DFT results

We ran rev-vdW-DF2 on WMoS2Te2 in P-6m2 and found that its V/N is 21.5 Å³ per atom. We ran PET-OMat-S (machine-learned potential) on W3ZrN4 in P3m1, trigonal and found that its V/N is 12.7 Å³ per atom. When Zr3TaC4 in R-3m, rhombohedral is calculated with PET-OMat-S (machine-learned potential), the V/N is 12.5 Å³ per atom. We ran r2SCAN on half-Heusler YPdBi in F-43m, cubic (+3% axial strain in the [110] direction) and found that its V/N is 25.3 Å³ per atom. When In3Al2BN6 in P31m (+0.5% uniaxial strain along [0001]) is calculated with PBE, the V/N is 12.3 Å³ per atom. Experiment gives unstrained WO3 (P21/c) a volume of 13.22 Å³/atom (diffraction). When cubic WO3 ((110) biaxial strain, ε = -3%) is calculated with rSCAN, the V/N is 13.3 Å³ per atom. Experiment gives MgPd (Pm-3m) a volume of 15.78 Å³/atom (diffraction). We ran AM05 on CsCl-type MgPd and found that its V/N is 15.7 Å³ per atom. We ran PBE on CdHg2S3 in P3m1, trigonal and found that its V/N is 26.7 Å³ per atom. We ran PBE on Ge2ZrTiO6 in R3m (-2.4% uniaxial strain along [0001]) and found that its V/N is 13.5 Å³ per atom. We ran PBEsol on HfTiO4 in Pmn21 and found that its V/N is 18.5 Å³ per atom. We ran PBEsol on LaRu2FeO6 in R3, rhombohedral and found that its V/N is 11.3 Å³ per atom. Measurements on unstrained Pd2Si (P-62m) find a volume of 13.94 Å³/atom (diffraction). We ran BLYP on Pd2Si in Fm-3m, cubic ((001) biaxial strain, ε = +1%) and found that its V/N is 16.7 Å³ per atom. We ran PBEsol on Sn2Ge3Se2Te3 in Cm, monoclinic and found that its V/N is 26.6 Å³ per atom. When Fe4RhCo3 in P4/mmm (-1.2% biaxial strain in the (001) plane) is calculated with MACE-MPA-0 (machine-learned potential), the V/N is 12.1 Å³ per atom. Experiment gives unstrained HfO2 (P21/c) a volume of 11.53 Å³/atom (diffraction). When monoclinic HfO2 ((001) biaxial strain, ε = -1.2%) is calculated with PET-MAD-S 1.6 (machine-learned potential), the V/N is 11.4 Å³ per atom. When Ag2GaAlS4 in Aem2, orthorhombic is calculated with PET-MAD-S 1.6 (machine-learned potential), the V/N is 21.6 Å³ per atom.